compound & space group & case & theory & remark & calculated electronic band gap [eV] & measured \\
\hline
BaCa2I4Br2 & C2 & - & hybrid DFT (HSE06) & - & 5.11 & - \\
TiRuPtAl & I-4m2 & - & hybrid DFT (HSE06) & - & 0.00 & - \\
platinum (Pt) & R$\bar{3}$m & - & rSCAN & - & 0.00 & Pt (Fm-3m): band gap 0 eV (a metal, no gap) \\
Ba$_{4}$PbO$_{5}$ & I4 & under biaxial strain of +1% in the (001) plane & hybrid DFT (HSE06) & - & 3.44 & - \\
Al$_{3}$N$_{2}$As & P6$_{3}$mc & cell parameters taken from Ga$_{3}$N$_{2}$As & DFT (LDA) & - & 0.00 & - \\
orthorhombic perovskite strontium zirconium trioxide & Pnma & under +4.5% shear between [010] and [100] & hybrid DFT (HSE06) & - & 5.21 & - \\
SrLaAg$_{2}$Ga$_{2}$ & P$\bar{3}$m1 & ε_[11$\bar{2}$0] = +2.4%, uniaxial & r2SCAN+D3(BJ)-ATM & - & 0.00 & - \\
Tl$_{3}$CO$_{3}$F & P6$_{3}$/m & - & DD-RSH-CAM & - & 4.77 & - \\
SrCd2F6 & P-31m & - & hybrid DFT (HSE06) & - & 6.13 & - \\
indium(II) telluride (InTe) & P$\bar{3}$m1 & - & DFT (LDA) & - & 0.00 & InTe (I4/mcm): band gap 0.22 eV (polycrystal, optical absorption) \\
YCoSi & P4/nmm & - & vdW-DF-cx & - & 0.00 & - \\
NiCuSn$_{4}$ & P4/mmm & under +1.2% shear between [110] and [001] & HSE12s & - & 0.00 & - \\
TiWCrC3 & P3m1 & on the lattice of TiWTaC3 & r2SCAN+rVV10 & - & 0.00 & - \\
BaCu2O4 & I41/a & - & DFT (r2SCAN) & - & 1.01 & - \\
Na2MgI4 & I4/mmm & - & hybrid DFT (HSE06) & - & 2.79 & - \\
Hf3Fe2CoPt6 & C2/m & - & PBEsol+DMFT & - & 0.00 & - \\
Ca$_{2}$C$_{3}$ & C2/m & - & DFT (r2SCAN) & - & 1.31 & - \\
Mg2W3O8 & P63mc & - & HISS & doubtful: the cells may differ in a second way, such as a distortion that only some of them made, so their differences needn't come from the stated change & 2.60 & - \\
NaCu$_{2}$Ag$_{3}$Cl$_{6}$ & C2 & - & hybrid DFT (HSE06) & - & 2.40 & - \\
Sc$_{6}$Au$_{4}$AlIn & I4/mmm & - & r2SCAN+rVV10 & - & 0.00 & - \\
Sc$_{3}$TiZn$_{4}$ & P4/mmm & - & hybrid DFT (HSE06) & - & 0.00 & - \\
RuNi$_{2}$Ag & R$\bar{3}$m & - & r2SCAN-L & - & 0.00 & - \\
GaAl2N3 & I-4m2 & -1% biaxial strain in the (001) plane & HSE06@PBE & - & 4.47 & GaAl2N3 (alloy, P63mc): band gap 4.87 eV (film, optical transmittance and reflectance) \\
Ba3MgO4 & Pmmm & - & DFT (LDA) & - & 1.56 & - \\